| Crystal | Space group | Case | Functional | Result | experimental value |
|---|---|---|---|---|---|
| wurtzite-stannite CZGS | - | -1.6% uniaxial strain along [010] | r²SCAN | computed smallest direct gap 0.925 eV | unstrained Cu2ZnGeS4 (Pmn21): smallest direct gap = 2.38 eV (300 K, electrolyte electroreflectance) |
| rhombohedral GaS (gallium(II) sulfide) | R-3m | +2% biaxial strain in the (10-10) plane | vdW-DF | computed smallest direct gap 1.788 eV | GaS (3-layer polytype, R-3m): band gap = 2.55 eV (film, room-temperature photoluminescence) |
| cubic BaMgO6TaY | F-43m | on the lattice of BaMgLaTaO6 | HSE06 | computed smallest direct gap 4.476 eV | - |
| triclinic C5H4N2O3S2 | P-1 | - | HSE06+D3 | computed smallest direct gap 3.459 eV | - |
| monoclinic Pb2Sn2HgS5 (lead tin mercury sulfide) | Cm | +1.5% biaxial strain in the (001) plane, other dimensions held | HSEsol | computed smallest direct gap 1.062 eV | - |
| rhombohedral ordered Hg0.4Cd0.6Se | R3m | - | HSE06 | computed smallest direct gap 0.580 eV | - |
| MgP2O6 | C2/m | - | HSE06 | computed smallest direct gap 7.330 eV; median energy of the optical transitions 14.52 eV | - |
| orthorhombic ordered W0.5Mo0.5S2 | Cmm2 | - | HSE06+D3(BJ) | computed smallest direct gap 2.218 eV | W0.5Mo0.5S2 (alloy, 2H, P63/mmc): smallest direct gap = 1.94 eV (80 K, reflectance spectroscopy) |
| triclinic C3Se8 | P-1 | - | HSEsol | computed smallest direct gap 2.091 eV | - |
| monoclinic Ba2PbWO6 (barium lead tungsten oxide) | C2/m | - | WC | computed smallest direct gap 1.840 eV | - |
| 1T-TiS2 | P-3m1 | - | HSE06+D3(BJ) | computed smallest direct gap 1.192 eV | - |
| tetragonal PtS (platinum monosulfide) | P42/m | - | CAM-B3LYP | computed smallest direct gap 4.281 eV | PtS (P42/mmc): optical gap = 0.8 eV (298 K) |